First-principles data

In the lab, undoped AgAlO2 (Pna21) shows a band gap of 2.83 eV. HSE06 predicts that the $\mathrm{As_{Al}}$ defect in silver aluminate (P6$_{3}$/mmc) (5.56% As) has a theoretical maximum bandgap in the neighbourhood of the Fermi energy of 1.792 eV and a theoretical E$_{LUMO}$ − E$_{HOMO}$ of 1.792 eV.
r2SCAN+rVV10 predicts that Si2Se (Cmcm) has a unit-cell parameter a of 3.910 Å, a unit cell dimension b of 19.44 Å, a cell length c of 3.607 Å, a calculated density of 3.275 g cm⁻³, an average nearest-neighbor distance of 2.316 Å and an average spacing between adjacent layers of 9.718 Å.